First-principles data

ordered ZnS0.5Se0.5 (space group P3m1, trigonal), ε_biax = +3% in the (0001) plane
functional: DFT-PBEsol
calculated band gap: 1.40 eV

FeCo2Ni4Au (space group Pmm2), +2% biaxial strain in the (100) plane
functional: DFT-PBEsol
calculated band gap: 0.00 eV

cubic Ti2C, ε_biax = +1% in the (001) plane, all other strains zero
functional: DFT-PBEsol
calculated band gap: 0.00 eV

ordered W0.8Mo0.2C (space group Cm, monoclinic), under 20 GPa pressure
functional: DFT-PBEsol
calculated band gap: 0.00 eV

V6PtPd (space group Pm-3, cubic), ε_biax = +0.75% in the (001) plane
functional: DFT-PBEsol
calculated band gap: 0.00 eV

ordered AlAs0.5Sb0.5 (space group R3m, rhombohedral), sheared by +3% between the [1-100] and [0001] axes
functional: HSE06@PBE
calculated band gap: 1.18 eV

MnFe2 (space group P-3m1, trigonal), ε_biax = +0.75% in the (0001) plane
functional: DFT-PBE
calculated band gap: 0.00 eV

Ca4SbI5 (space group I4/mmm, tetragonal)
functional: PBE+D3(BJ)
calculated band gap: 1.74 eV

Pb3Si5C4Ge4 (space group P3m1, trigonal), under 5 GPa pressure
functional: DFT-r2SCAN
calculated band gap: 0.00 eV

PdSe2 (space group Pa-3), -2% uniaxial strain along [111]
functional: PW91
calculated band gap: 0.00 eV
observed: unstrained PdSe2 (Pbca): band gap = 0.4 eV (powder, resistivity)

MgC2 (space group C2/c, monoclinic)
functional: GW (G₀W₀@PBEsol)
calculated band gap: 4.47 eV

TaO2F (space group P42/mmc, tetragonal)
functional: DFT-PBE
calculated band gap: 2.06 eV
observed: TaO2F (perovskite-type with empty A site, Pm-3m): band gap = 4.1 eV (powder, diffuse reflectance)

ε-Cu3Sn (space group Pmmn, orthorhombic)
functional: r2SCAN+rVV10
calculated band gap: 0.00 eV
observed: Cu3Sn (phase not stated): band gap = 0 eV (a metal, no gap)

Na2SnPbI6 (space group P4/mmm, tetragonal), under 1.5 GPa pressure
functional: GW (G₀W₀@PBE)
calculated band gap: 0.64 eV

PtPdTe2Se2 (space group Pm, monoclinic)
functional: DFT-PBEsol
calculated band gap: 0.00 eV

CuAu-ordered Ga2PAs (space group P-4m2)
functional: DFT-PBEsol
calculated band gap: 1.04 eV
observed: Ga2PAs (alloy, F-43m): band gap = 2.0 eV (300 K)

IrRu3 (space group Pm-3m, cubic)
functional: PW91
calculated band gap: 0.00 eV

ordered Mg0.5Zn0.5O (space group Cm, monoclinic), ordering with Cm symmetry, 56% of pairs unlike
functional: DFT (LDA)
calculated band gap: 1.84 eV
observed: Mg0.5Zn0.5O (alloy, P63mc): band gap = 4.5 eV (film)

SrAl2HfO6 (space group R32, rhombohedral), under 16 GPa pressure
functional: rVV10
calculated band gap: 4.02 eV

ZnZrO3 (space group R3c)
functional: DFT-HSE06
calculated band gap: 5.34 eV

BeSe (space group F-43m), on the lattice of BeS
functional: GW (G₀W₀@PBE)
calculated band gap: 3.29 eV
observed: unstrained BeSe (adamantine, F-43m): band gap = 4.3 eV (300 K)

cubic perovskite LaAlO3, ε_biax = +3% in the (110) plane, all other strains zero
functional: SCAN
calculated band gap: 3.69 eV
observed: unstrained LaAlO3 (perovskite): band gap = 5.6 eV (d-state bandgap)

Pb2ZnSeTe2 (space group I4mm, tetragonal)
functional: DFT-r2SCAN
calculated band gap: 0.00 eV

VCrCl6, isolated sheet, strained +1.5% along both in-plane axes
functional: DFT-PBE
calculated band gap: 0.00 eV